crystal; space group; system; functional; remark; result; measured
Fe4Bi3LaO12; Pm, monoclinic; -; r2SCAN+U; -; "largest atomic magnetic moment 3.78 Bohr magnetons; magnetisation μ_0M 0.00 T; energy gain of the FM state over the most stable alternative spin configuration -166 meV per magnetic atom"; -
Au2BaP4; Fddd, orthorhombic; -; DFT-PBE; -; computed band gap E_g 0.21 eV; -
CuLaSrH6; Cm, monoclinic; -; r2SCANh; -; magnetic moment 0.00 μB per atom; -
RuCo3Sc2Si4; P-4m2, tetragonal; -; DFT (r2SCAN); -; bulk elastic modulus 171 GPa; -
Gd2O2Se (gadolinium oxyselenide); P-3m1, trigonal; -; DFT (r2SCAN); -; computed band gap E_g 2.52 eV; band gap 3.6 eV (powder)
Ni3O4H; C2/m, monoclinic; -; r2SCAN+U; -; D_calc 5.58 g/cc; -
GdKSiTe4; P21, monoclinic; -; r2SCAN+rVV10; -; V/N 34.4 Å^3/atom; -
SnBa2Te3; P-3m1, trigonal; -; hybrid DFT (HSE06); -; computed E_g^dir 1.95 eV; -
CuMn2Ge2O10H4; P21/c, monoclinic; -; DFT (r2SCAN); -; computed E_g^dir 1.18 eV; -
CoI2 (cobaltous iodide); P-4m2, tetragonal; -; r2SCAN+rVV10; -; V/N 34.6 Å^3/atom; -
Fe3Co2Si3; P63/mcm; -; DFT-PBE; -; "largest atomic magnetic moment 1.80 Bohr magnetons; magnetisation μ_0M 0.76 T; absolute spin polarisation at the Fermi level 42 %; energy gain of the FM state over the most stable alternative spin configuration 64 meV per magnetic atom"; -
spinel Y2CdS4; Fd-3m; -; hybrid DFT (HSE06); -; computed band gap E_g 2.10 eV; -
KNiCl3 (potassium trichloronickelate(II)); P63cm, hexagonal; -; r2SCAN+U+rVV10; -; ΔH_f -1.53 eV atom⁻¹; -
Mn3Li2O4; P-4, tetragonal; -; hybrid DFT (HSE06); -; computed band gap E_g 2.66 eV; -
WB (tungsten monoboride); Fm-3m, cubic; -; DFT (r2SCAN); -; "shear modulus 189 GPa; modulus of elasticity 474 GPa"; WB (β, orthorhombic Bf CrB-type, Cmcm): Young's modulus 608 GPa
TlBF4 (thallous tetrafluoroborate); Fm-3m, cubic; -; DFT (r2SCAN); -; "D_calc 4.35 g/cc; formation energy ΔE_cp relative to the most competing phases 101 meV/atom; cohesive energy 4.70 eV atom⁻¹"; -
Ti2ON2; Ibca, orthorhombic; -; r2SCANh; -; V/N 10.4 Å^3/atom; -
TcTaO4Cl4; Cmm2, orthorhombic; no spin; vdW-DF3-opt2; -; D_calc 3.90 g/cc; -
OsRhCa2O6; P21/c, monoclinic; -; DFT (r2SCAN); the magnetic order is undecided; "largest atomic magnetic moment 1.27 Bohr magnetons; magnetisation μ_0M 0.31 T; energy gain of the FM state over the most stable alternative spin configuration 0.0 meV per magnetic atom"; -
Cu4O3; I41/amd, tetragonal; -; DFT (r2SCAN); -; "D_calc 6.06 g/cc; formation energy ΔE_cp relative to the most competing phases 4 meV/atom; cohesive energy 4.09 eV atom⁻¹"; density 6.04 g/cm³ (paramelaconite, tetragonal)
Ga2Bi2Na2O7; P-3, trigonal; -; DFT (r2SCAN); -; computed E_g^dir 3.54 eV; -
ZrOS; P3m1; -; r2SCAN+rVV10; -; magnetic moment 0.00 μB per atom; -
Mn2VSb3; R-3c, rhombohedral; -; DFT (r2SCAN); -; magnetic moment 1.63 μB per atom; -
PuUSe5; P42mc, tetragonal; -; DFT (r2SCAN); -; V/N 23.2 Å^3/atom; -